At the r2SCAN0 level, type-a CuKF3 shows a formation enthalpy of -2.58 eV/atom.
According to LAK, orthorhombic ZnGeN2 (on the r2SCAN structure) has a calculated smallest direct gap of 2.63 eV. Measurements on it find a band gap of 3.4 eV (photoluminescence).
According to hybrid DFT (HSE06), PdSn2 in I41/acd has a formation enthalpy of -0.44 eV/atom. In the lab, PdSn2 (I41/acd) shows a formation enthalpy of -150 kJ/mol (at 300 K, by direct drop calorimetry).
At the r2SCAN0 level, ZrSiO4 in I41/amd (remark: of the electrons alone, at long wavelengths) shows a refractive index n of 1.88 and an optical birefringence of 0.0497. As measured, ZrSiO4 (I41/amd) has a refractive index of 1.926 (zircon, at 589 nm, natural mineral) and a size of the birefringence of 0.059 (zircon, high-type zircon).